formula, symmetry, system, theory, remark, result, experimental value
ordered Mg0.5Zn0.5Te, No. 123, -, DFT (PBEsol), -, density of states within about 0.2 eV of the Fermi level 0.357 states/eV per atom; mean Fermi velocity 3.915 10⁵ m/s, -
orthorhombic tridymite (SiO2), C2221, -0.5% uniaxial strain along [100], DFT (PBEsol), -, theoretical smallest direct gap 5.537 eV, "unstrained SiO2 (P42/mnm): optical gap 8.75 eV (single crystal, 290 K, optical absorption threshold)"
Hf4C3N, Pm-3m, -, DFT (PBEsol), -, energy of formation -1.32 eV/atom, -
zincblende gallium(III) nitride, No. 216, +1.6% biaxial strain in the (001) plane, DFT (PBEsol), -, "energy relative to the unstrained cell 4.436 meV/atom; mean in-plane stress, positive in tension 3.920 GPa", -
MoVS4, P-6m2, -2% uniaxial strain along [1-100], rev-vdW-DF2, -, volume 17.2 Å³/atom, -
Pt2Ni4Si3, No. 38, +0.5% uniaxial strain along [010], MACE-MPA-0 (machine-learned potential), -, volume 12.7 Å³/atom, -
Ir2RhTa, No. 123, -, SevenNet-0 (machine-learned potential), -, shear modulus (Hill average) 62.30 GPa; Young's modulus (Hill average) 175.0 GPa; elastic constant C11 386.2 GPa; elastic constant C12 270.9 GPa; elastic constant C13 259.0 GPa; elastic constant C33 409.7 GPa, -
HfSiC2, No. 186, -, DFT (PBEsol), -, hole mass (harmonic mean over directions) 0.379 m_e, -
LaYO3, P-3m1, -, PET-OMat-S (machine-learned potential), -, volume 15.2 Å³/atom, -
Ti3ZrSe5Te3, No. 156, -, rev-vdW-DF2, -, volume 24.2 Å³/atom, -
Al3PN2, No. 36, -4.5% uniaxial strain along [001], DFT (PBE), -, "energy relative to the unstrained cell 18.41 meV/atom; uniaxial stress, positive in tension -9.458 GPa", -
Al4Te2SeS, No. 156, on the lattice of Ga4Te2SeS, r2SCAN+D3(BJ), -, theoretical band gap 1.02 eV, -
scandium(III) selenide, No. 166, -, PBE+D3(BJ), -, hole mass (harmonic mean over directions) 0.681 m_e; shear modulus (Hill average) 23.69 GPa; Young's modulus (Hill average) 59.15 GPa; elastic constant C11 102.5 GPa; elastic constant C12 25.28 GPa, -
Na2CuF4, P21/c, +2% uniaxial strain along [010], PBE+D4, -, largest spin moment on one atom 0.761 μB, -
HfTaC2, P2/m, -, DFT (r2SCAN), -, density of states within about 0.4 eV of the Fermi level 0.241 states/eV per atom, -
VBiSe4, No. 187, -, r2SCAN+rVV10, -, density of states at the Fermi level 0.446 states/eV per atom; spin polarisation near the Fermi level 25.86 %; largest spin moment on one atom 1.250 μB, -
VTiHfN3, No. 156, -, RPBE, -, energy of formation -1.50 eV/atom, -
CrInO3, No. 161, -, DFT (r2SCAN), -, net moment 0.60 μB/atom, -
tetragonal perovskite sodium tantalum oxide, -, -, PET-OMAD-S (machine-learned potential), -, volume 11.9 Å³/atom, NaTaO3 (Pnma): volume 11.74 Å³/atom (diffraction)
palladium selenite, -, "atomically thin sheet, +1.5% biaxial strain in its plane", DFT (r2SCAN), -, ionization energy 5.65 eV, -
CaAgAs, P63/mmc, -, DFT (PBEsol), -, volume 21.7 Å³/atom, CaAgAs (P-62m): volume 21.32 Å³/atom (diffraction)
Ni6Ir2GeSi7, No. 6, -, SevenNet-l3i5 (machine-learned potential), without LO-TO splitting, top optical phonon 401 cm-1, -
WVO4, I-4m2, -, DFT (PBE), doubtful: it includes the strain energy of another functional's geometry, energy of formation -2.09 eV/atom, -
calcium acetylide-II, No. 15, -, hybrid DFT (HSE06), -, theoretical smallest direct gap 3.921 eV, -
NiPd, No. 164, -, DFT (PBE), -, density of states within about 0.2 eV of the Fermi level 1.987 states/eV per atom; mean Fermi velocity 1.962 10⁵ m/s; spin polarisation near the Fermi level -75.13 %; shear modulus (Hill average) 50.27 GPa; Young's modulus (Hill average) 137.5 GPa; elastic constant C11 248.9 GPa, -
cinnabar-type mercury(II) oxide, -, "+1.5% uniaxial strain along [1-100], other dimensions held", HSE06@PBE, -, theoretical band gap 2.24 eV, "unstrained HgO (montroydite, Pnma): band gap 1.9 eV"
SnSi5C6, No. 156, -, GFN1-xTB (tight binding), -, hole mass (harmonic mean over directions) 1.193 m_e; shear modulus (Hill average) 123.8 GPa; Young's modulus (Hill average) 308.1 GPa; elastic constant C11 396.1 GPa; elastic constant C12 127.3 GPa, -
TiSnBa2O6, No. 123, +1% biaxial strain in the (110) plane, DFT (PBEsol), -, volume 13.5 Å³/atom, -
HfSi3C4, P3m1, at 5 GPa, DFT (r2SCAN), doubtful, mean electron mass 0.82 m_e, -
wurtzite tin carbide, -, -0.75% biaxial strain in the (0001) plane, DFT (PBE), without LO-TO splitting, top optical phonon 621 cm-1, -
CoPSe3, No. 148, at 2 GPa, rev-vdW-DF2, -, volume 18.8 Å³/atom, -
NbAlO2Se2, No. 65, -, PET-OMat-S (machine-learned potential), -, lowest optical phonon at the zone centre (negative if imaginary) 34.79 cm⁻¹, -